LAK predicts that LaLiMo2O8 (I-4, no. 82) (P = 8 GPa) has a calculated minimum direct band gap of 3.912 eV.

PBE+D3(BJ) gives Cd4S3Se (P3m1, no. 156) a hole effective mass (harmonic mean over directions) of 0.321 m_0.

DFT-PBE predicts that a nanosheet of Nb2S8TaV has a mean density of states in a window of roughly ±0.2 eV centred on E_F of 0.561 states/eV per atom and a largest atomic spin magnetic moment of 1.215 μ_B.

PET-OMAD-S (machine-learned potential) predicts that L12 AuPd3 (remark: without LO-TO splitting) has a highest phonon wavenumber at q = 0 (without LO–TO splitting) of 209 cm^-1.

DFT-PBEsol gives GeSiO4 (Cmmm) (-1% biaxial strain in the (001) plane) a lowest zone-center optical phonon frequency (negative if imaginary) of 169.8 cm^-1.

DFT (r2SCAN) predicts that fluorite-type In2Pt (biaxially strained by +2% in the (001) plane, cell otherwise fixed) has a mean density of states in a window of roughly ±0.2 eV centred on E_F of 0.381 states/eV per atom, an average band velocity magnitude at E_F of 11.44 10⁵ m/s, an E_strained − E_unstrained of 12.03 meV per atom and a mean in-plane normal stress in the tension-positive convention of 4.165 GPa.

rVV10 gives CuHfLi2NaSe4 (P-42m, no. 111) (remark: doubtful: it includes the strain energy of another functional's geometry) a ΔE_f of -1.02 eV atom⁻¹.

DFT-PBE predicts that Cd2SSe (P-4m2) has a calculated minimum direct band gap of 0.703 eV.

DFT (r2SCAN) predicts that Ba3HfO9Pb2 (P4/mmm, no. 123) has a ρ of 8.289 g cm⁻³, an avg. NN distance r_NN of 2.286 Å, a lattice parameter a of 4.250 Å, a c lattice constant of 12.74 Å and an average Pb-site bond length (6 nearest neighbors) of 2.136 Å.

PET-OMat-S (machine-learned potential) predicts that Hg4S3Se (P-43m, no. 215) has an aggregate compressional wave velocity V_P of 3.121 km/s, a polycrystalline transverse sound velocity of 1.550 km/s and a θ_D from the mean sound velocity of 170.7 K.

B3PW91 gives Ge2SeTe (Pmc2_1, no. 26) (-2.4% [100] uniaxial strain) a calculated energy band gap of 1.16 eV.

DFT-PBE predicts that ReFeAs (P-62m) (at 7.5 GPa) has a lattice parameter a of 5.863 Å, a c lattice constant of 3.877 Å, a ρ of 13.68 g cm⁻³, an avg. NN distance r_NN of 2.319 Å, a shortest Fe–neighbor distance in the first coordination shell of 2.231 Å and a d_max from Fe to its first coordination shell of 2.872 Å.

GFN1-xTB (tight binding) predicts that GaIn5N6 (Cm, no. 8) (+0.8% [001] uniaxial strain) has an E_strained − E_unstrained of 0.244 meV per atom and a uniaxial stress (+ tensile, − compressive) of 0.601 GPa.

DFT-PBEsol gives YTaO4 (yttrium tantalate) (I-4m2, no. 119) (remark: without LO-TO splitting) a highest phonon wavenumber at q = 0 (without LO–TO splitting) of 708 cm^-1. In experiments on YTaO4 (M fergusonite (monoclinic)), the highest zone-centre phonon is 825 cm⁻¹ (Raman-active modes only, Raman spectroscopy).

DFT (r2SCAN) gives BaHf2O6Pb (P4/mmm, no. 123) (ε_biax = -1.6% in the (001) plane) a lattice parameter a of 5.781 Å, a c lattice constant of 4.193 Å, a ρ of 9.450 g cm⁻³, an avg. NN distance r_NN of 2.224 Å, a shortest Ba–neighbor distance in the first coordination shell of 2.890 Å and a d_max from Ba to its first coordination shell of 2.928 Å.

rVV10 gives WTe2 (tungsten ditelluride) (Pa-3, no. 205) a ρ of 9.398 g cm⁻³, an avg. NN distance r_NN of 2.783 Å, a lattice parameter a of 6.770 Å and a minimum distance from W to any other atom of 2.783 Å. Experimentally, WTe2 (orthorhombic, Pmn21) has a density of 9.43 g/cm³ (298 K).

DFT-PBEsol predicts that Ga2LaO6Y (I-42m, no. 121) has a m_e* of 0.78 m_0.

DFT (r2SCAN) gives NaCl-type tin selenide a K_0 of 54 GPa. When SnSe (alpha-SnSe, GeS type, orthorhombic Pnma) is measured, the bulk modulus is 31.1 GPa (synchrotron powder XRD in DAC).

DFT (r2SCAN) predicts that K6MnO7Ti (Pc, no. 7) has a magnetic moment per atom of 0.20 Bohr magnetons per atom.

DFT (r2SCAN) gives HfN2Zr (P-6m2, no. 187) (-2% [0001] uniaxial strain) a mean transverse strain ε_trans of 0.367 %.

DFT-PBE predicts that orthorhombic MnNiGe (Pnma) has a magnetic moment per atom of 1.00 Bohr magnetons per atom.

DFT (r2SCAN) gives BaCaO6Ti2 (P4/mmm, no. 123) (+1% [110] uniaxial strain) a lattice parameter a of 3.946 Å, a c lattice constant of 7.828 Å, a ρ of 5.028 g cm⁻³, an avg. NN distance r_NN of 2.108 Å, a shortest Ba–neighbor distance in the first coordination shell of 2.773 Å and a d_max from Ba to its first coordination shell of 2.855 Å.

r2SCAN+D3(BJ) gives a nanosheet of GaTe (gallium telluride) an ionization potential of 5.52 eV.

DFT-PBEsol predicts that Pb2SiGe3 (Cm) has a shortest Ge–neighbor distance in the first coordination shell of 2.409 Å and a d_max from Ge to its first coordination shell of 2.726 Å.

GW (G0W0 from PBEsol) predicts that rutile titanium dioxide (ε_biax = +0.5% in the (001) plane) has a calculated energy band gap of 3.27 eV. In the lab, unstrained TiO2 (rutile, P42/mnm) shows a band gap of 3.0 eV (bulk).

DFT (LDA) predicts that NdOSbZn (P4/nmm, no. 129) has an atomic volume of 19.1 Å³ per atom.

vdW-DF2 gives Co2GeSi (P4/mmm, no. 123) (+1% [110] uniaxial strain) a mean density of states in a window of roughly ±0.2 eV centred on E_F of 0.753 states/eV per atom, an average band velocity magnitude at E_F of 3.024 10⁵ m/s, a spin polarization near the Fermi level of -51.13 % and a largest atomic spin magnetic moment of 0.643 μ_B.

DFT-PBE predicts that cubic perovskite cesium lead fluoride (-1% [111] uniaxial strain) has an E_strained − E_unstrained of 0.288 meV per atom and a uniaxial stress (+ tensile, − compressive) of -0.315 GPa.

PET-OMat-S (machine-learned potential) gives In6AlP3Sb4 (R3m) a lowest zone-center optical phonon frequency (negative if imaginary) of 20.95 cm^-1.

SCAN gives AgI (silver iodide) (Fm-3m, no. 225) an atomic volume of 28.3 Å³ per atom. When AgI (P6mm) is measured, the volume is 34.45 Å³/atom (diffraction).

SevenNet-0 (machine-learned potential) gives Ag2NiSn (Pm, no. 6) (ε_biax = +1.2% in the (001) plane) an atomic volume of 17.7 Å³ per atom.

DFT-PBE predicts that MgO2Zn (Cm, no. 8) has a calculated minimum direct band gap of 1.883 eV. When MgO2Zn (alloy, P63mc) is measured, the band gap is 4.5 eV (film).